Crystal  Symmetry  Case  experiment  Method  Remark  Result
zinc blende GaSb  F4̄3m  at 2 gigapascals  -  PET-MAD-S 1.6 (machine-learned potential)  -  cell volume per atom 27.9 Å3/atom
trigonal AlCu₂ScO₄  P312  -  -  PW91  doubtful: it includes the strain energy of another functional's geometry  formation enthalpy -2.21 eV/atom
SnGe3S4  Pm  -  Ge0.75Sn0.25S (Pnma): band gap = 1.4 eV (nanostructure, diffuse reflectance)  GW (G0W0 from PBE)  doubtful: the gap is so narrow that the bands may be crossed or inverted  computed E_g 0.11 eV
orthorhombic AlGaNi₈Y₂  Cmmm  -  -  PET-OMat-S (machine-learned potential)  without LO-TO splitting  highest-frequency Γ mode without LO–TO splitting 401 cm-1
rhombohedral PdCo₃Si₄  R3  -  -  GFN1-xTB (tight binding)  without LO-TO splitting  highest-frequency Γ mode without LO–TO splitting 381 cm-1
hexagonal Nb₃TaN₄  P6̄m2  (0001) in-plane biaxial strain of +0.75%  -  PBE  -  lattice parameter a 2.980 angstrom; c lattice constant 11.52 angstrom; density ρ 9.670 g/cm³; avg. NN distance r_NN 2.241 angstrom; minimum first-shell distance around Ta 2.239 angstrom; d_max from Ta to its first coordination shell 2.239 angstrom
cubic Ni₆PtFe  Fm3̄m  uniaxial strain ε = -4.5% along [111]  -  PBEsol  -  density of electronic states g(E) within roughly 0.2 eV on either side of the Fermi level 1.118 states/eV per atom; spin polarisation near the Fermi level -66.21 %; maximum local spin moment 2.943 μB; total energy per atom referenced to zero strain 27.72 meV per atom; uniaxial normal stress (compression negative) -17.79 GPa
tetragonal In₂NAs  P4̄m2  fixed In₂NP cell  -  PET-MAD-S 1.6 (machine-learned potential)  -  polycrystalline shear modulus in the Voigt-Reuss-Hill approximation 30.43 GPa; Hill-averaged Young's modulus 83.56 GPa; single-crystal elastic constant C11 172.1 GPa; single-crystal elastic constant C12 65.61 GPa; single-crystal elastic constant C13 95.08 GPa; single-crystal elastic constant C33 131.0 GPa